Computed values

HSE06 gives Ta2VB2 (P4/mbm) a density of electronic states g(E) within roughly 0.2 eV on either side of the Fermi level of 0.243 states/eV per atom. SevenNet-0 (machine-learned potential) gives Ba2NiCu (R3m) a min. optical phonon freq. at Γ (imag. as negative) of 37.68 cm^-1. r2SCAN predicts that HfGaAl2 (P4/mmm) has a density of electronic states g(E) within roughly 0.2 eV on either side of the Fermi level of 0.426 states/eV per atom, a polarization-averaged intraband plasma energy of 7.444 eV, an unscreened plasma energy in the basal plane of 7.429 eV, a c-axis unscreened plasma energy of 7.474 eV, a product of resistivity and electron mean free path, averaged over directions of 8.782 10⁻¹⁶ Ω m² and a basal-plane resistivity scaling figure of merit (ρ0λ) of 8.720 10⁻¹⁶ Ω m². PBEsol predicts that Rb2CdThSe4 (P2/m) has a static dielectric constant ε0 of 16.5. rVV10 predicts that iodyl fluoride (Cc) (+2% (010) biaxial strain) has a V/N of 16.3 Å³/atom. r2SCAN+D3(BJ) predicts that Sn3S4Se2 (Cm) (remark: doubtful) has a me* of 0.39 m_0. mTASK gives TaBiBa2O6 (R-3) (under 5 GPa) a calculated energy band gap of 3.42 eV. When TaBiBa2O6 (R-3) is measured, the band gap is 3.2 eV (film, 40 nm, optical absorption). MGGAC predicts that ThLiNSe (R-3m) has a hole effective mass (harmonic mean over directions) of 1.058 m_0. optB86b-vdW gives TiScSi (P4/nmm) a density of electronic states g(E) within roughly 0.4 eV on either side of the Fermi level of 0.922 states/eV per atom. TPSS gives MgCaGe (F-43m) a calculated minimum vertical band gap of 1.129 eV. MACE-MPA-0 (machine-learned potential) predicts that MgHg3O4 (Cmcm) (remark: doubtful: it relaxed to a cell whose proportions differ from the given one's by over 8%) has a V/N of 17.4 Å³/atom. r2SCAN gives ordered Ba0.5Ca0.5Zn0.5Cd0.5 (F-43m) (cell parameters taken from BaCaZnIn) an electron mean free path at 300 K of 3.480 nm. r2SCAN gives SnAg2MgS4 (I-42m) a me* of 0.20 m_0. SevenNet-l3i5 (machine-learned potential) predicts that InGa2N3 (P3m1) (on the lattice of InAl2N3) (remark: without LO-TO splitting) has a highest optical phonon frequency at Γ of 695 cm^-1. N12-SX predicts that BaZnO2 (Cmcm) (+3% biaxial strain in the (010) plane) has a calculated energy band gap of 3.78 eV. PET-OMat-S (machine-learned potential) predicts that Ti4Hf2C3N (C2) has a S-wave velocity of the polycrystalline material of 3.921 km/s and a Debye characteristic temperature from elastic data of 548.4 K. PBEsol predicts that Cs2FrI2Br (Cm) has a me* of 0.33 m_0. r2SCAN predicts that RbCsSeF6 (P3m1) has a V/N of 17.8 Å³/atom. PET-OMAD-S (machine-learned potential) gives AuLaPbSeTe2 (Cmcm) (cell parameters taken from PbLaAgSeTe2) a min. optical phonon freq. at Γ (imag. as negative) of 19.54 cm^-1. PBEsol gives AgCdCl3 (P-31m) a calculated energy band gap of 2.18 eV. PBEsol predicts that NiCoTa (Imma) has a V/N of 12.3 Å³/atom. PET-OMat-S (machine-learned potential) gives In2AgTi2Zr (I4/mmm) a stiffness matrix element C44 of 70.09 GPa, an isotropic Poisson ratio (VRH) of 0.304, a polycrystalline P-wave velocity of 4.525 km/s, a S-wave velocity of the polycrystalline material of 2.400 km/s and a Debye characteristic temperature from elastic data of 296.3 K. PET-MAD-S 1.6 (machine-learned potential) gives PbCa2SrSe4 (P2/m) a bulk modulus K of 49 GPa. HSE06 predicts that ordered Ba0.5Sr0.5MgGe (P4mm) has a V/N of 27.7 Å³/atom. r2SCAN+D3(BJ) predicts that Ca4Nb2O9 (P63/m) has a hole effective mass (harmonic mean over directions) of 2.388 m_0. PBEsol+SOC gives MgSc3Mn2 (P4/mmm) a total magnetic moment per atom of 0.50 μB per atom. vdW-DF-cx predicts that BiLaCs2S4 (P2/m) has a me* of 0.38 m_0. r2SCAN predicts that sodium niobate (P4mm) has a V/N of 12.5 Å³/atom. Measurements on NaNbO3 (Pbcm) find a volume of 11.88 Å³/atom (diffraction). r2SCAN predicts that SnSi5 (I-4m2) has a me* of 0.28 m_0. r2SCAN predicts that wurtzite beryllium selenide has a min. optical phonon freq. at Γ (imag. as negative) of 101.2 cm^-1, a lattice thermal conductivity at 300 K, averaged over x, y and z of 83.24 W/(m·K), a lattice thermal conductivity κ⊥ (normal to c) at 300 K of 83.70 W/(m·K), a lattice thermal conductivity κL along c at 300 K of 82.32 W/(m·K) and a direction-averaged lattice contribution to the thermal conductivity at 300 K with every element isotopically pure of 193.1 W/(m·K). r2SCAN+D3(BJ)+SOC gives stannite Cu2CdSnSe4 (I-42m) a formation energy of -0.43 eV atom⁻¹. HISS predicts that CoIrRuNb (Pmmm) (under 4.5 GPa) (remark: without LO-TO splitting) has a highest optical phonon frequency at Γ of 252 cm^-1.